First-principles data

formula & space group & case & functional & remark & result & experiment \\
\hline
monoclinic ZrS₂ (zirconium sulfide) & P2₁/c & +0.8% biaxial strain in the (010) plane & PBEsol & - & conduction-band effective mass 0.54 m_e & - \\
BaSnGe3O9 & P-6c2 & - & PET-MAD-S 1.6 (machine-learned potential) & - & mean atomic volume 15 Å^3/atom & volume 15.04 Å³/atom (diffraction) \\
orthorhombic Gd₂TiN₃ (gadolinium titanium nitride) & Immm & +1% biaxial strain in the (100) plane & PBEsol & - & mean atomic volume 13 Å^3/atom & - \\
TiMoN2 & P-6 & -1.5% uniaxial strain along [1-100] & rev-vdW-DF2 & - & electronic DOS in a window of about ±0.4 eV centered on the Fermi energy 0.183 states/eV per atom & - \\
tetragonal Li₂TaNbO₆ (lithium tantalum niobium oxide) & P4/mmm & - & r²SCAN & doubtful & mh* (harmonic average over directions) 1.674 m_e & - \\
trigonal Al₂AsSb & P3m1 & - & PBEsol & - & computed minimum direct band gap 0.276 eV & - \\
2H-SiGe & - & -4.5% uniaxial strain along [11-20], other dimensions held & PET-OMAD-S (machine-learned potential) & without LO-TO splitting & highest-frequency Γ mode without LO–TO splitting 421 1/cm & Si0.5Ge0.5 (diamond-type random alloy, Fd-3m): highest zone-centre phonon 490 cm⁻¹ (film, 300 K, Raman scattering) \\
Fe4CoNi & Pm & +2.25% shear strain between [100] and [010] & PBE & - & magnetic moment per atom 2.1 Bohr magnetons per atom & - \\
CdTe (cadmium telluride) & - & -1.5% biaxial strain in the (001) plane & r2SCAN+D3(BJ) & - & E(ε) − E(0) 2.027 meV/atom; mean in-plane stress σ∥ (positive = tensile) -0.627 GPa & - \\
tetragonal NaBr₂F & P4/mmm & - & LDA & - & mean atomic volume 22 Å^3/atom & - \\
tetragonal Ni-Ga-Zn compound NiGaZn₂ & P4/mmm & +0.5% biaxial strain in the (001) plane & PBEsol & doubtful & avg. Fermi velocity vF 6.793 10⁵ m/s & - \\
rhombohedral MgZn₅O₆ (magnesium zinc oxide) & R3 & +1% biaxial strain in the (0001) plane & MACE-MPA-0 (machine-learned potential) & - & mean atomic volume 12 Å^3/atom & - \\
tetragonal Li₆S₂ClI & P4/mmm & - & MACE-MPA-0 (machine-learned potential) & - & mean atomic volume 21 Å^3/atom & - \\
hexagonal Ta₆AsP₅ & P-62m & +3% uniaxial strain along [0001], other dimensions held & PBE & - & electronic DOS in a window of about ±0.4 eV centered on the Fermi energy 0.320 states/eV per atom & - \\
cubic double perovskite Sr₂AlSbO₆ & - & at 5 GPa & PBE & - & conduction-band effective mass 0.30 m_e & - \\
trigonal SnReSe₄ (tin rhenium selenide) & P-3m1 & - & RPBE & doubtful: it includes the strain energy of another functional's geometry & ΔHf 0.1 eV/atom & - \\
cubic Pd-Cd compound PdCd₃ & Pm-3m & -3% uniaxial strain along [001] & revTPSS & - & electronic DOS in a window of about ±0.2 eV centered on the Fermi energy 0.300 states/eV per atom; avg. Fermi velocity vF 11.76 10⁵ m/s & - \\
monoclinic NiCo₂S₄ (nickel cobalt sulfide) & C2/m & - & PBE & - & electronic DOS in a window of about ±0.2 eV centered on the Fermi energy 0.600 states/eV per atom & - \\
orthorhombic Au₂Ta₂P₃Cl₃ & Amm2 & - & WC & - & electronic DOS in a window of about ±0.2 eV centered on the Fermi energy 0.414 states/eV per atom & - \\
tetragonal BaSrRuTiO₆ & P4/nmm & - & PBE & - & mean atomic volume 13 Å^3/atom & - \\
rhombohedral Cd₅S₂SeTe₂ & R3m & - & LDA & - & ΔHf -0.4 eV/atom & - \\
NiI₂ (nickel iodide) & - & 2D sheet & LDA & - & electron affinity 5.0 eV & - \\
K3W4O12 & Im-3m & at 4 GPa & PBEsol & - & electronic DOS in a window of about ±0.4 eV centered on the Fermi energy 0.170 states/eV per atom & - \\
orthorhombic V₂Mo₂Ge₃Si₅ & Amm2 & - & r²SCAN & - & crystal density 6.605 g cm⁻³; mean distance to the closest neighbouring atom 2.582 Å; unit-cell parameter a 9.088 Å; b-axis length 4.550 Å; lattice parameter c 7.929 Å; mean bond length between the V site and its 10 nearest neighbours 2.622 Å & - \\